Simulation summary

With DFT (PBEsol), we obtain for a 2D form of hafnium disulphide (HfS2) an electron affinity of 5.2 eV.

With DFT (PBEsol), we obtain for InAlAsSb (Pmm2) (remark: doubtful: the gap is so narrow that the bands may be crossed or inverted) a calculated bandgap of 0.0 eV.

Calculations on ordered In0.6Al0.4P (Imm2, #44) with DFT (PBEsol) yield a min. optical phonon freq. at Γ (imag. as negative) of 58.25 cm-1, an average high-frequency dielectric constant of 9.796 and an orientationally averaged refractive index in the long-wavelength limit of 3.130.

Calculations on dicesium trisulfide (Cs2S3) (Cmc2_1, #36) ((010) in-plane biaxial strain of +1%) with DFT (PBEsol) yield a min. optical phonon freq. at Γ (imag. as negative) of 30.79 cm-1.

With DFT (PBEsol), we obtain for ordered BaZr0.5Ti0.5O3 (P4/mmm, #123) a min. optical phonon freq. at Γ (imag. as negative) of -304.7 cm-1.

With PET-OMat-S (machine-learned potential), we obtain for zirconium monoarsenide (ZrAs) (P6_3/mmc, #194) (NiAs-type starting geometry) a ΔE relative to P63/mmc of 38.63 meV per atom.

With DFT (PBEsol), we obtain for InGaSe3 (R32, #155) (constrained to the InGaS3 lattice) a compression modulus of 136 GPa.

As measured, MnO2 (P42/mnm) has a band gap of 0.26 eV (powder). With DFT-LDA, we obtain for λ-manganese dioxide a calculated bandgap of 0.0 eV.

With DFT (PBEsol), we obtain for Ti2ZrNbGe2Si6 (C222) (-1.6% biaxial strain in the (010) plane) a calculated bandgap of 0.0 eV.

Experiment gives SiSe2 (Ibam) a volume of 28.28 Å³/atom (diffraction). Calculations on silicon diselenide (SiSe2) (I-42d, #122) with DFT (PBE) yield a mean atomic volume of 27 Å³ per atom.

With MACE-MPA-0 (machine-learned potential), we obtain for InGaAl2Se6 (Cm) a polycrystalline shear modulus in the Voigt-Reuss-Hill approximation of 15.15 GPa, a Young's modulus E in the Hill approximation of 37.15 GPa, a VRH Poisson's ratio of 0.226, a longitudinal wave velocity of the polycrystalline aggregate of 3.253 km/s, a shear sound speed (polycrystalline) of 1.936 km/s and a θ_D from the mean sound velocity of 207.1 K.

Calculations on Cd2HgSeTe2 (I-4m2, #119) with HSE06 hybrid DFT yield a calculated bandgap of 0.8 eV.

As measured, GaAs (F-43m) has a transverse speed of sound of 3.35 km/s (300 K). As measured, GaAs (zincblende, F-43m) has a Debye temperature of 344 K (300 K). Calculations on wurtzite GaAs (P63mc) with PBEsol+D3(BJ) yield a shear sound speed (polycrystalline) of 2.808 km/s and a θ_D from the mean sound velocity of 329.1 K.

Calculations on TiWAl6 (P4/mmm, #123) with DFT (PBE) (remark: without LO-TO splitting) yield a highest-frequency Γ mode without LO–TO splitting of 365 cm-1.

Calculations on In3AlO6 (R3) (+1.8% shear strain between [1-100] and [0001]) with PBE0@PBE yield a calculated bandgap of 3.8 eV.

Calculations on LaHg2 (P6/mmm, #191) with LAK (remark: doubtful) yield an average Fermi velocity of 4.896 10⁵ m/s.

With PET-OMat-S+D3(BJ) (machine-learned potential), we obtain for LuScB2S6 (R-3, #148) a mean atomic volume of 20 Å³ per atom.

Calculations on YScAlN3 (Imm2, #44) with PET-OMAD-S (machine-learned potential) yield a min. optical phonon freq. at Γ (imag. as negative) of -212.7 cm-1.

With rev-vdW-DF2, we obtain for CaSnCl4 (P4/nmm, #129) (at a pressure of 2 GPa) a cell length a of 5.214 Å, a unit cell dimension c of 10.48 Å, a crystallographic density D_x of 3.506 g/cm3, a ⟨d_NN⟩ of 2.730 Å, a shortest Ca nearest-neighbour distance of 2.866 Å and a maximum first-shell Ca–neighbour separation r_max of 2.964 Å.

With HSE06@PBE, we obtain for B4 magnesium sulphide a calculated bandgap of 4.4 eV.

Calculations on diamond-cubic germanium (Fd-3m, #227) (at a pressure of 1.5 GPa) with BLYP yield a calculated bandgap of 0.0 eV.

With MACE-MPA-0+D3(BJ) (machine-learned potential), we obtain for scandium aluminate (ScAlO3) (R3m, #160) a min. optical phonon freq. at Γ (imag. as negative) of 114.2 cm-1.

With PBE+U, we obtain for Gd2Cu9Fe3Sb7 (P-6, #174) a magnetic moment per atom of 1.0 Bohr magnetons per atom.

Calculations on TiW2Ta2 (Cm, #8) ([001] axis strained by -3.6%, remaining dimensions unchanged) with PET-OMat-S (machine-learned potential) yield a strain energy per atom of 20.06 meV per atom and a uniaxial stress σ (positive in tension) of -11.03 GPa.

Calculations on HgZn4S5 (I-4m2) with PET-MAD-S 1.6 (machine-learned potential) (remark: without LO-TO splitting) yield a highest-frequency Γ mode without LO–TO splitting of 318 cm-1.

With PBE+D3(BJ), we obtain for NiO2 (Cmcm) a crystallographic density D_x of 5.388 g/cm3, a ⟨d_NN⟩ of 1.852 Å, a cell length a of 2.775 Å, a b-axis length of 10.16 Å, a unit cell dimension c of 3.964 Å and a mean distance between the nickel site and the 4 closest atoms of 1.866 Å.

With DFT-LDA, we obtain for B2NSb (P-6m2, #187) a formation energy from the elements of 1.5 eV per atom.

Calculations on ordered Sn0.5Ge0.25Si0.25 (Pmm2, #25) ((001) in-plane biaxial strain of -2%) with DFT (PBE) (remark: doubtful) yield a density of states within about 0.2 eV of the Fermi energy of 0.064 states/eV per atom.

In experiments on unstrained MgO (Fm-3m), the band gap is 7.8 eV. With HSE06 hybrid DFT, we obtain for rock-salt magnesia ([110] axis strained by +1.5%, remaining dimensions unchanged) a calculated smallest valence-to-conduction band gap at the same k-point of 5.987 eV.

With HSE06@PBE, we obtain for As2STe2 (R3m) a calculated bandgap of 0.5 eV.

Calculations on a 2D form of ordered In0.5Ga0.5Te with DFT (PBE) yield a ⟨d_NN⟩ of 2.717 Å, a separation of the outermost nuclei along the surface normal of 5.324 Å, a cell length a of 4.239 Å and a mean distance between the tellurium site and the 3 closest atoms of 2.793 Å.

With PBE+D3(BJ), we obtain for ReWS2Se2 (P-6m2) (-1% uniaxial strain along [1-100]) a DOS at E_F of 0.357 states/eV per atom, a strain energy per atom of 1.076 meV per atom and a uniaxial stress σ (positive in tension) of -1.892 GPa.